{"compound": "CrBO3", "space_group": "R-3c", "method": "HSE06", "computed band gap [eV]": 4.5}
{"compound": "calcium gallium aluminum oxide (CaGaAl3O7)", "space_group": "C2, #5", "method": "HSE06", "computed band gap [eV]": 5.4}
{"compound": "Cu12Cd6Ge5PoTe24", "space_group": "C2", "method": "HSEsol", "computed band gap [eV]": 0.6}
{"compound": "ScPt5Ga2", "space_group": "P4/mmm", "method": "r²SCAN", "computed band gap [eV]": 0.0}
{"compound": "HfGeO4 (hafnium germanate)", "space_group": "I41/amd, #141", "method": "G0W0 with spin-orbit coupling", "computed band gap [eV]": 7.0}
{"compound": "NiPd3AuCdAl3", "space_group": "Amm2, #38", "method": "r²SCAN", "computed band gap [eV]": 0.0}
{"compound": "K4Cu2Te2S", "space_group": "Pbcn, #60", "method": "HSE06", "computed band gap [eV]": 2.8}
{"compound": "Be4BPS4", "space_group": "Pmn21, #31", "method": "r²SCAN", "computed band gap [eV]": 2.5}
{"compound": "Sr2CuScO3Se", "space_group": "P4/nmm, #129", "experiment": "band gap 2.95 eV (powder, diffuse reflectance)", "method": "HSE06", "computed band gap [eV]": 2.8}
{"compound": "LaLuO3 (lanthanum lutetium oxide)", "space_group": "Ibca, #73", "experiment": "LaLuO3 (Pnma): optical gap 5.6 eV (at an unstated temperature, on a single crystal)", "method": "HSE06", "computed band gap [eV]": 5.0}
{"compound": "sodium silver gold oxide (Na2AgAuO2)", "space_group": "Fmmm, #69", "method": "HSEsol", "computed band gap [eV]": 2.4}
{"compound": "barium strontium copper hydride (BaSrCuH5)", "space_group": "Ama2, #40", "method": "HSE06", "computed band gap [eV]": 2.6}